[PBE] Ba2LaRuO6 (space group R-3): lattice constant a = 6.127 Å, c-axis lattice parameter = 14.81 Å
[PBE] Cs2HF (space group R-3m), (11-20) surface, 8.6 Å film: ionization potential = 3.06 eV
[PBE] CrZn2Te3 (space group Imm2), (010) surface, 19.8 Å film: E_surf = 0.22 J/m2
[LDA] tetragonal NbRu5Ti4(101) surface (space group P4/m), thickness t = 11.2 Å (remark: doubtful: it includes the strain energy of another functional's geometry): E_surf = 3.32 J/m2
[LDA] Sr3Ca2O5 (space group C2/m): minimum nearest-neighbour distance = 2.378 Å
[PBEsol] triclinic B2ClLaO4 (space group P-1): lattice constant a = 4.230 Å, lattice constant b = 6.583 Å, c-axis lattice parameter = 8.078 Å [experiment: a = 4.235, b = 6.622, c = 8.193 Å (diffraction, on the paper's own axes)]
[PW91] tetragonal AuLi2NiO4(100) surface (space group I-4m2), thickness t = 4.3 Å: E_surf = 0.53 J/m2
[WC] CuPt-ordered In0.5Al0.5P(11-20) surface, thickness t = 8.1 Å: computed minimum direct band gap = 1.755 eV [experiment: In0.5Al0.5P (alloy, F-43m): smallest direct gap 2.61 eV (film, 6e+17 carriers per cm³, p-type cladding layer in laser structure, photoreflectance)]
[PBE] tetragonal LaScSi (space group I4/mmm): lattice constant a = 4.340 Å, c-axis lattice parameter = 16.11 Å, ρ = 4.637 g cm⁻³, mean nearest-neighbor separation = 2.994 Å, minimum nearest-neighbour distance = 2.885 Å [experiment: c = 16.051 Å (300 K, neutron powder diffraction)]
[PBE+D3(BJ)] monoclinic PtS4Sn (space group P2/m), sheet, 2 ML: computed minimum direct band gap = 1.379 eV
[HSE06@PBE] CuPt-ordered Ga0.5Al0.5As(11-20) surface (space group R3m), thickness t = 10.2 Å: electron affinity χ = 4.06 eV
[PBE] tetragonal ordered CdTe0.5S0.5 (space group P-4m2): m_h* (harmonic average over directions) = 0.159 m₀, VRH shear modulus G = 14.49 GPa, E_Hill = 39.08 GPa, formation energy referenced to the F-43m phases of CdTe and CdS = 37.70 meV/atom, Hill-averaged Poisson ratio = 0.348, speed of sound (longitudinal, polycrystalline) = 3.473 km/s
[r2SCAN+rVV10] rhombohedral Sb2SeTe2 (space group R3m), sheet, 3 ML (remark: doubtful): ionization potential = 4.19 eV
[PBE] HfTiSi2 (space group P21/m): lattice constant a = 5.145 Å, lattice constant b = 3.712 Å, c-axis lattice parameter = 6.754 Å
[PBEsol] CsRbSnIBr5 (space group Imm2): m_h* (harmonic average over directions) = 0.859 m₀, largest normal-mode wavenumber at the simulation cell's Brillouin-zone center = 204.7 cm-1, formation energy referenced to the F-43m phases of CsRbSnI6 and CsRbSnBr6 = 5.285 meV/atom
[PBEsol] trigonal In3Ni2(0001) surface (space group P-3m1), thickness t = 5.3 Å: electron work function = 4.35 eV